Calculated properties

We ran rev-vdW-DF2 on NbSTe (R3m) (on the lattice of ReSTe) and found that its average DOS within approximately ±0.2 eV of the Fermi level is 1.669 states/eV per atom and its ⟨v$_{F}$⟩ is 1.541 10⁵ m/s. We ran PBE+U on Cd$_{2}$Cr$_{4}$O$_{9}$F$_{2}$ (C2/m) and found that its cell volume per atom is 12 Å³/atom. When AuTlTe$_{2}$ (I-4m2) (under biaxial strain of -2.25% in the (001) plane) is calculated with DFT (PBEsol) (remark: without LO-TO splitting), the highest phonon wavenumber at q = 0 (without LO–TO splitting) is 139 cm^-1. We ran PET-OMat-S (machine-learned potential) on C54 titanium disilicide (Fddd) (ε_[010] = +1%, uniaxial) and found that its strain energy E$_{s}$ is 0.989 meV atom⁻¹ and its uniaxial stress (tension positive) is 2.315 GPa. We ran DFT (PBEsol) on strontium digallide (P6/mmm) (ε_[1-100] = +1.6%, uniaxial) (remark: without LO-TO splitting) and found that its highest phonon wavenumber at q = 0 (without LO–TO splitting) is 222 cm^-1. When Pd3Fe (Pm-3m) (on the lattice of Ni3Fe) is calculated with DFT (PBE), the average DOS within approximately ±0.2 eV of the Fermi level is 0.925 states/eV per atom, the ⟨v$_{F}$⟩ is 3.130 10⁵ m/s, the spin polarisation near the Fermi level is -52.29 % and the maximum spin magnetic moment on a single atom is 2.809 Bohr magnetons. Experiment gives unstrained Pd3Fe (ordered AuCu3 type, Pm-3m) an ordered moment of 2.73 μB (for Fe). We ran r2SCAN meta-GGA on a free-standing 2D crystal of TaMoSe$_{4}$ and found that its average DOS within approximately ±0.2 eV of the Fermi level is 0.471 states/eV per atom. We ran LAK on KNaZn$_{2}$F$_{6}$ (Fm-3m) (ε_[001] = -1.5%, uniaxial) (remark: doubtful) and found that its directionally averaged hole effective mass (harmonic mean) is 1.147 m0.